Computed values

When ordered Al₀.₂₅In₀.₇₅P₀.₅As₀.₅ (space group Fmm2) is calculated with DFT (PBEsol), the volume is 25 Å^3/atom.
When ordered Na₀.₅Li₀.₅NbO₃ (space group R3) is calculated with DFT (PBE), the volume is 12 Å^3/atom.
We ran DFT (PBEsol) on Y₂Re₄Si₂BC (space group C2/m) and found that its volume is 16 Å^3/atom.
We ran MACE-MPA-0 (machine-learned potential) on ordered NaAuTe₀.₅Se₀.₅ (space group Amm2) (remark: doubtful) and found that its volume is 26 Å^3/atom.
When rutile TiO₂ (space group P4₂/mnm) is calculated with DFT (PBE), the volume is 11 Å^3/atom. In the lab, it shows a volume of 10.39 Å³/atom (300 K, diffraction).
We ran DFT (PBE) on tetragonal SrTiO3 (space group I4/mcm) and found that its volume is 12 Å^3/atom. In experiments on SrTiO3 (I4/mcm), the volume is 11.84 Å³/atom (diffraction).
We ran SevenNet-0 (machine-learned potential) on Sc₂GaN₃ (space group P-3m1) and found that its volume is 11 Å^3/atom.
We ran PET-MAD-S 1.6+D3(BJ) (machine-learned potential) on ordered In₀.₂Ga₀.₈As (space group I-4) and found that its volume is 23 Å^3/atom.
We ran CHGNet 0.3.0 (machine-learned potential) on MgCoF₄ (space group Cmmm) and found that its volume is 12 Å^3/atom.
When NbAs₂ (space group C2/m) is calculated with DFT (LDA), the volume is 17 Å^3/atom. Experimentally, NbAs2 (C2/m) has a volume of 18.01 Å³/atom (295 K, diffraction).
When GaAl₂Bi₃ (space group Imm2) is calculated with SevenNet-l3i5 (machine-learned potential), the volume is 34 Å^3/atom.
When K₂TiF₆ (space group P-3m1) is calculated with PET-MAD-S 1.6 (machine-learned potential), the volume is 14 Å^3/atom. As measured, it has a volume of 14.63 Å³/atom (diffraction).
We ran DFT (r2SCAN) on YSc₅N₆ (space group Cmmm) and found that its volume is 12 Å^3/atom.
We ran DFT (PBEsol) on FeCoNiPt (space group Imm2) and found that its volume is 12 Å^3/atom.
When GaAlP2 (space group P3m1) is calculated with DFT (PBEsol), the volume is 20 Å^3/atom.
We ran MACE-MPA-0 (machine-learned potential) on NiFe (space group Pmma) and found that its volume is 11 Å^3/atom. Measurements on NiFe (P4/mmm) find a volume of 11.49 Å³/atom (diffraction).